Calculations on ScSi$_{2}$NbO$_{8}$ (space group I-4m2) (under biaxial strain of -1.2% in the (110) plane) with LAK yield an orientationally averaged effective hole mass (harmonic average) of 2.559 m₀, an E$_{strain}$ of 3.598 meV per atom and a half-trace of the in-plane stress tensor (compression negative) of -4.469 GPa.

With DFT (PBEsol), we obtain for Pd2AuBi (space group Fm-3m) an atomic volume of 17.7 Å^3/atom.

With r2SCAN+rVV10, we obtain for wurtzite CdTe (under biaxial strain of +1.6% in the (0001) plane) a calculated band-gap energy of 1.15 eV. As measured, CdTe (P63mc) has a band gap of 1.47 eV (film, UV-Vis absorption).

Calculations on SrCaZr2O6 (space group Cmmm) with DFT (PBE) yield a lowest ω$_{opt}$(Γ) (< 0 if imaginary) of -114.0 1/cm.